Simulation summary

* Cr4N (Cmmm): SCAN+rVV10 mean atomic volume 10.2 Å^3/atom
* tetragonal Mo5Ta3 (P4mm): DFT-LDA density of states within about 0.2 eV of the Fermi energy 0.546 states/eV per atom
* tetragonal Al2CaTe4 (I422): r2SCAN meta-GGA computed bandgap energy 1.78 eV
* tetragonal Zn2GeTe4 (I-42m), +1.5% uniaxial strain along [100]: HSE06 hybrid DFT mean atomic volume 31.6 Å^3/atom
* wurtzite cadmium telluride, +1% biaxial strain in the (11-20) plane: r2SCANh+SOC mean atomic volume 35.4 Å^3/atom [measured: unstrained CdTe (F-43m): volume 34.01 Å³/atom (diffraction)]
* tetragonal CuYOSe (P4/nmm), at 2.5 GPa: HSE06 hybrid DFT computed smallest direct gap 2.562 eV [measured: CuYOSe (P4/nmm) at ambient pressure: optical gap 2.58 eV (polycrystal, bulk sample)]
* SrCa2P2 (P-3m1): DFT-LDA directionally averaged hole effective mass (harmonic mean) 0.689 m0, VRH shear modulus G 24.92 GPa, VRH-averaged elastic modulus E 63.52 GPa, c11 85.40 GPa, c12 39.25 GPa
* orthorhombic Ag2BaSiS4 (I222): r2SCAN meta-GGA E_form -1.09 eV/atom
* Pb2Sn2SeSTe2 (P2/m): GAM E_form -0.28 eV/atom
* cubic RuIr (Pm-3m): DFT-LDA (remark: doubtful) E_form 0.66 eV/atom
* MgZrF6 (C2/m): r2SCAN meta-GGA (remark: doubtful: the cell's symmetry or starting geometry may have kept it from a lower structure) density 3.003 g/cm3, lattice parameter a 9.768 Å, unit-cell edge length b 5.643 Å, lattice constant c 5.640 Å
* CoInSi (P21/m), +3% biaxial strain in the (010) plane: GGA-PBEsol mean atomic volume 15.7 Å^3/atom
* Al2Ge4O11 (P-1), on the lattice of Al2Si4O11: HSE06+D3(BJ) computed smallest direct gap 4.282 eV
* PbSn3TeSe3 (Amm2): SG4 E_form -0.43 eV/atom
* orthorhombic Al2W (Cmcm), at 3 GPa: GGA-PBEsol lowest ω_opt(Γ) (< 0 if imaginary) 127.1 cm^-1
* AsSeCl (C2/m), at 1 GPa: rVV10 computed bandgap energy 0.91 eV